Computed values

Formula & Space group & Case & Method & Remark & Result & lab value \\
\hline
Be1 Hg1 Mg2 S2 Te4 Zn2 & P1 & - & DFT-PBEsol & - & isotropic aggregate VP 3.920 km s⁻¹; aggregate shear-wave velocity VS 2.015 km s⁻¹; Debye temperature ΘD from the average sound velocity 226.8 K & - \\
PbS & R-3m & on the lattice of HgS & SCAN+rVV10 & - & DOS within ~0.4 eV of EF 0.035 states/eV per atom & - \\
MgScPtRh & F-43m & - & PET-OMAD-S (machine-learned potential) & - & enthalpy of formation -0.92 eV atom⁻¹ & - \\
Ga2 Nb1 Ni8 Ti1 & P1̄ & - & PET-OMat-S (machine-learned potential) & - & GH 59.28 GPa; Young's modulus (Voigt–Reuss–Hill average) 159.8 GPa; highest Γ-point phonon frequency of the simulation cell 313.7 cm^-1; ΔH_mix relative to TiNi₄Ga (C2/m) and NbNi₄Ga (C2/m) 1.029 meV per atom; Poisson's ratio (Voigt–Reuss–Hill average) 0.348; isotropic aggregate VP 5.488 km s⁻¹ & - \\
C1 Ge3 Mo2 Sn2 & Pmm2 & - & PET-OMat-S (machine-learned potential) & - & lowest ω_opt(Γ) (< 0 if imaginary) -76.20 cm^-1 & - \\
Ga3 Ru2 & I4/mmm & +0.75% strain applied along the [100] axis & DFT-r2SCAN & - & DOS within ~0.2 eV of EF 0.340 states/eV per atom; total energy per atom referenced to zero strain 0.566 meV per atom; uniaxial stress (tension positive) 1.731 GPa & - \\
Ag2 Fr1 Rb1 Te2 & P3̄m1 & in the FrKAg₂Te₂ lattice & DFT-r2SCAN & without LO-TO splitting & maximum zone-center phonon frequency (no LO-TO splitting) 132 cm^-1 & - \\
GeCu2O4 & Fddd & +1% biaxial strain in the (110) plane & DFT-PBEsol & doubtful: it relaxed to a cell whose proportions differ from the given one's by over 8%; without LO-TO splitting & maximum zone-center phonon frequency (no LO-TO splitting) 725 cm^-1 & - \\
Ti4Co7Ni & P2/m & - & DFT-r2SCAN & without LO-TO splitting & maximum zone-center phonon frequency (no LO-TO splitting) 389 cm^-1 & - \\
Ti2N2O & I4/mmm & - & MS1 & doubtful & electron effective mass 0.32 m0 & - \\
Al3 Ga1 In1 P5 & Imm2 & - & DD-r2SCANH & - & calculated smallest valence-to-conduction band gap at the same k-point 2.507 eV & - \\
Cd3 Se2 Sn2 Te3 & R3m & - & MACE-MPA-0 (machine-learned potential) & - & atomic volume 28.3 Å³ per atom & - \\
Si2CGe & P-4m2 & at 2.5 GPa & DFT-r2SCAN & - & calculated electronic band gap 0.00 eV & - \\
C2 In1 P1 Ti4 & P6̄m2 & - & PET-OMat-S (machine-learned potential) & - & second-order elastic constant C44 99.68 GPa; Poisson's ratio (Voigt–Reuss–Hill average) 0.224; isotropic aggregate VP 7.022 km s⁻¹; aggregate shear-wave velocity VS 4.189 km s⁻¹; Debye temperature ΘD from the average sound velocity 573.9 K & - \\
HfAuAl & P63/mmc & - & DFT-PBEsol & - & atomic volume 17.7 Å³ per atom & - \\
O6 Sc2 Ti1 Zn1 & R3̄ & - & SevenNet-0 (machine-learned potential) & without LO-TO splitting & maximum zone-center phonon frequency (no LO-TO splitting) 678 cm^-1 & - \\
Mo3P & Pm-3n & - & DFT-r2SCAN & - & enthalpy of formation -0.17 eV atom⁻¹ & - \\
As1 Ga1 S1 Se3 & P1 & - & DFT-PBEsol & - & bulk modulus 20 GPa & - \\
In2 Li1 P1 S2 & I4̄m2 & - & DFT-r2SCAN & - & enthalpy of formation -0.88 eV atom⁻¹ & - \\
Ge2 Pb1 Si8 Sn1 & P1 & +1.2% equibiaxial strain in (010) & DFT (LDA) & - & total energy per atom referenced to zero strain 3.339 meV per atom; average in-plane normal stress (+ tensile, − compressive) 1.991 GPa & - \\
ZnCdTe2 & P-4m2 & 1 + 1 superlattice & r2SCAN+SOC & - & atomic volume 31.8 Å³ per atom & - \\
Ni1 Sc2 Zn1 & Fm3̄m & - & optB88-vdW & - & atomic volume 16.7 Å³ per atom & - \\
Al2 Ca2 Mg1 Se6 & P1 & - & optB86b-vdW & doubtful: it includes the strain energy of another functional's geometry & enthalpy of formation -1.23 eV atom⁻¹ & - \\
AlB2-type HfB₂ & - & - & DFT-PBEsol & - & lowest ω_opt(Γ) (< 0 if imaginary) 450.2 cm^-1 & - \\
rhombohedral double perovskite Ba₂BiTaO₆ & - & -1% equibiaxial strain in (101̄0) & HISS & doubtful: the cells may differ in a second way, such as a distortion that only some of them made, so their differences needn't come from the stated change & calculated smallest valence-to-conduction band gap at the same k-point 3.990 eV & Ba2BiTaO6 (R-3): band gap 3.2 eV (film, 40 nm, optical absorption) \\
In6P3BiSb2 & P3m1 & - & DFT-PBEsol & - & bulk modulus 49 GPa & - \\
Cs1 I1 O6 Ti1 & P312 & - & r2SCAN+D3(BJ) & - & atomic volume 17.3 Å³ per atom & - \\
F1 O1 P1 & P2₁ & - & r2SCAN+D3(BJ) & without LO-TO splitting & maximum zone-center phonon frequency (no LO-TO splitting) 936 cm^-1 & - \\
C2 Na1 Pt1 Rb1 & P3m1 & - & AM05 & - & atomic volume 23.4 Å³ per atom & - \\
Al1 B2 Ga1 In2 N6 & P1 & - & DFT-PBEsol & - & lowest ω_opt(Γ) (< 0 if imaginary) 116.9 cm^-1; direction-averaged optical dielectric constant 5.927; direction-averaged n(0) 2.435 & - \\
Al3 In1 Zn1 & Cm & - & DFT-r2SCAN & - & bulk modulus 62 GPa & - \\
As1 La1 Mn2 Sb1 & Cmcm & - & PBEsol+SOC & - & DOS within ~0.2 eV of EF 0.685 states/eV per atom; largest local spin magnetic moment μ_spin 2.026 μ_B; highest atom-resolved orbital moment mL in absolute value 0.031 μ_B & - \\